We ran TM on V$_{\mathrm{Al}}^{×}$ (next to 4 Sb) in InAl$_{3}$P$_{2}$Sb$_{2}$ in P3m1, No. 156 (32-atom supercell, elemental reference states) (remark: doubtful) and found that its defect formation energy is 1.66 eV. We ran LDA+U on V$_{\mathrm{Mn}}^{×}$ in YbMnSb$_{2}$ in P4/nmm, No. 129 (32-site supercell) (remark: doubtful; 4f moments left out) and found that its total spin magnetic moment of the cell is 3.343 Bohr magnetons and its maximum local spin moment is 4.196 Bohr magnetons. When P$_{\mathrm{Se}}$ (site 1 of 2) in Cu$_{3}$Ga$_{3}$Se$_{2}$Te$_{4}$ in Cc, No. 9 (substitution level 1/4) is calculated with DFT (r2SCAN), the unit-cell parameter a is 20.30 angstrom, the b is 8.278 angstrom, the cell length c is 7.160 angstrom, the average nearest-neighbor distance at the 4-coordinate dopant site is 2.287 angstrom and the relative change in mean atomic volume is -1.378 %. We ran PET-OMat-S (machine-learned potential) on V$_{\mathrm{Cl}}^{×}$ (site 1 of 2) in ordered CsCl$_{0.75}$Br$_{0.25}$ in I4/mmm, No. 139 (32-atom supercell, elemental reference states) and found that its defect formation energy is 4.19 eV. When Au3Cu in I4/mmm is calculated with DFT (r2SCAN), the atomic volume is 16.1 Å^3/atom. In the lab, Au3Cu (Pm-3m) shows a volume of 15.76 Å³/atom (diffraction). We ran DSH on V$_{\mathrm{Zn}}^{×}$ (site 4 of 4) in Cd$_{2}$Zn$_{4}$S$_{3}$Se$_{3}$ in P3m1, No. 156 (48-site supercell) and found that its calculated widest band gap in the vicinity of the Fermi level is 1.767 eV, its calculated energy separation between the highest filled and lowest empty states is 0.000 eV, its total spin magnetic moment of the cell is 0.000 Bohr magnetons and its maximum local spin moment is 0.055 Bohr magnetons. When a (010) thin film of Cu$_{2}$SnS$_{3}$ (about 11 Å thick, orientation given in the ordered crystal's axes, with selenium in place of the outermost sulfur) is calculated with MS0 (remark: doubtful: the gap is so narrow that the bands may be crossed or inverted), the calculated E$_{gap}$ is 0.13 eV. We ran DFT (PBEsol) on Al$_{\mathrm{Si}}$ in Pd$_{5}$Si in Cmcm, No. 63 (substitution level 1/6) and found that its electronic density of states near the Fermi level (within about 0.4 eV) is 0.729 states/eV per atom. When As$_{\mathrm{Sb}}$ (site 1 of 3) in ordered AlP$_{0.5}$Sb$_{0.5}$ in Cm, No. 8 (16.7% As doping) is calculated with evGW0@r2SCAN, the calculated widest band gap in the vicinity of the Fermi level is 1.520 eV and the calculated energy separation between the highest filled and lowest empty states is 1.520 eV. When the (010) surface of Ba2ThAg2Se5 in C2/m (6.5 Å film) is calculated with DFT (r2SCAN), the calculated E$_{g}$^dir is 1.296 eV. When a neutral Ca vacancy (next to 3 In, 3 Ir and 7 Sn) in Ca2Ir2InSn3 in Cm (32-atom cell, from the pure elements) is calculated with PET-OMat-S (machine-learned potential), the defect formation energy is 2.45 eV. We ran hybrid DFT (HSE06) on V$_{\mathrm{Zn}}^{×}$ in CaZnSn in F$\bar{4}$3m, No. 216 (24-site supercell) and found that its electronic density of states near the Fermi level (within about 0.4 eV) is 0.218 states/eV per atom. When Bi$_{\mathrm{Si}}$ (next to 2 Co, 2 Ni and 1 Si) in Hf$_{2}$CoNi$_{3}$Si$_{4}$ in P$\bar{4}$m2, No. 115 (25% Bi doping) is calculated with DFT (PBEsol), the unit-cell parameter a is 3.736 angstrom, the cell length c is 10.63 angstrom, the average nearest-neighbor distance at the 5-coordinate dopant site is 2.684 angstrom and the relative change in mean atomic volume is 12.65 %. We ran SOGGA on NiAgAl$_{2}$ in P4/mmm, No. 123 and found that its electronic density of states near the Fermi level (within about 0.4 eV) is 0.269 states/eV per atom. We ran DFT (PBEsol) on Ti4GaGeN2 in P-6m2 (remark: without LO-TO splitting) and found that its highest phonon wavenumber at q = 0 (without LO–TO splitting) is 610 cm^-1. We ran DFT (r2SCAN) on CoPdSi in P4/nmm, No. 129 and found that its electronic density of states near the Fermi level (within about 0.2 eV) is 0.681 states/eV per atom. We ran evGW0@PBEsol on In$_{2}$Al$_{2}$PSbAs$_{2}$ in Cmm2, No. 35 and found that its calculated E$_{gap}$ is 0.91 eV. We ran DFT (r2SCAN) on the (110) surface of wolframite-type ScNbO4 in P2/c (7.3 Å film) and found that its surface energy is 1.43 J m⁻². When Al$_{\mathrm{Si}}$ (site 2 of 3) in Ca$_{2}$Ir$_{3}$PtSi$_{4}$ in C222, No. 21 (substitution level 1/12) is calculated with hybrid DFT (HSE06), the substitution energy E$_{sub}$ is -0.12 eV. We ran DFT (PBEsol) on H$_{\mathrm{i}}^{×}$ in Sc$_{4}$Pd$_{2}$AgIn in R$\bar{3}$m, No. 166 (32-site supercell) and found that its electronic density of states near the Fermi level (within about 0.4 eV) is 0.790 states/eV per atom. We ran r2SCAN+rVV10 on the (11$\bar{2}$0) surface plane of CsFeGaF$_{6}$ in P312, No. 149 (film thickness 5.4 Å) and found that its ionisation energy is 3.65 eV. When the (010) surface plane of GaAl$_{3}$BAs$_{5}$ in Imm2, No. 44 (film thickness 7.7 Å) is calculated with hybrid DFT (HSE06), the calculated E$_{g}$^dir is 1.551 eV. We ran DFT (PBEsol) on Hf$_{\mathrm{Zn}}$ in chalcopyrite ZnSnP$_{2}$ in I$\bar{4}$2d, No. 122 (substitution level 1/8) and found that its substitution energy E$_{sub}$ is 0.87 eV. When As substituting for Si (site 3 of 4) in Ge5Si2 in Cm (1 in 12) is calculated with PET-OMat-S (machine-learned potential), the substitution energy E$_{sub}$ is 0.27 eV.